Simulation summary

KIF₂ (R3̄m, No. 166)
functional: GGA-PBEsol
hole mass (harmonic mean over directions): 2.274 m_e

copper scandium oxide (R3m, No. 160), at 1.5 gigapascals
functional: DFT-LDA
volume: 12 Å³ per atom
measured: CuScO2 (P63/mmc) at ambient pressure: volume = 12.78 Å³/atom (11 K, diffraction)